Computed values

PBEsol gives B₂FeIrSc in I4̄m2 a bulk modulus B0 of 219 GPa.
LDA gives C₁₄H₁₂Cl₆Si₂ in P1̄ (at 0.5 gigapascals) a calculated smallest direct gap of 4.106 eV.
HSE06 gives MoP₂ in Cmc2₁ (under biaxial strain of -0.8% in the (001) plane) a density of electronic states g(E) within roughly 0.2 eV on either side of the Fermi level of 0.111 states/eV per atom, a strain energy of 2.423 meV atom⁻¹ and an average in-plane stress (tensile positive) of -3.454 GPa.
MACE-MPA-0 (machine-learned potential) gives A15 Mo3Pt in Pm-3n (-1% biaxial strain in the (001) plane) a mean atomic volume of 15.6 Å³/atom. As measured, unstrained Mo3Pt (Pm-3n) has a volume of 15.50 Å³/atom (diffraction).
mBJ gives pyrochlore Lu₂O₇Pt₂ (under biaxial strain of -1.2% in the (111) plane) a direction-averaged hole mass mh (harmonic mean) of 1.785 mₑ.
rev-vdW-DF2 predicts that InScN2 in P-3m1 has a direction-averaged hole mass mh (harmonic mean) of 0.239 mₑ, an isotropic shear modulus μ (Hill approximation) of 59.08 GPa, an E_Hill of 156.4 GPa, a second-order elastic constant C11 of 215.3 GPa and a second-order elastic constant C12 of 148.2 GPa.
AM05 gives Co₂FePd₃ in Pmm2 (uniaxially strained by -0.5% along [001]) a density of electronic states g(E) within roughly 0.2 eV on either side of the Fermi level of 1.004 states/eV per atom, a spin polarization around the Fermi energy of -72.86 % and a max. atomic spin moment ms of 2.934 Bohr magnetons.
rev-vdW-DF2 predicts that Mo2SbTe3 in P-3m1 has a mean atomic volume of 23.9 Å³/atom.